Simulation summary

Within r2SCAN meta-GGA, double perovskite La2MgZrO6 is found to have a volume per atom of 13.3 A^3/atom.
Within r2SCAN meta-GGA, CuCoGa4S8 (C2) is found to have a volume per atom of 20.3 A^3/atom.
triclinic Rb6As2Te7 (No. 2) was studied in HSE06 hybrid DFT, where its calculated smallest direct gap equals 1.21 eV.
Within DFT (PBEsol), tetragonal Li2BaGeS4 (No. 121) is found to have a crystal density of 3.35 g/cc. In the lab, Li2BaGeS4 (I-42m) shows a density of 3.303 g/cm³ (tetragonal, calculated from X-ray cell).
Within r2SCAN meta-GGA, orthorhombic LiZnPO4 (No. 33) is found to have a ΔE_f of -2.33 eV atom⁻¹.
Within r2SCAN+U, Rb2FeI2Br2 (P2) is found to have a volume per atom of 50.5 A^3/atom.
Within r2SCAN meta-GGA, cubic Mn (No. 229) is found to have a volume per atom of 14.9 A^3/atom. In the lab, Mn (I-43m) shows a volume of 12.20 Å³/atom (diffraction).
Within r2SCAN meta-GGA, rhombohedral BaHf(BO3)2 (No. 148) is found to have a modulus of rigidity (G) of 43 GPa and a Young's modulus (Y) of 113 GPa.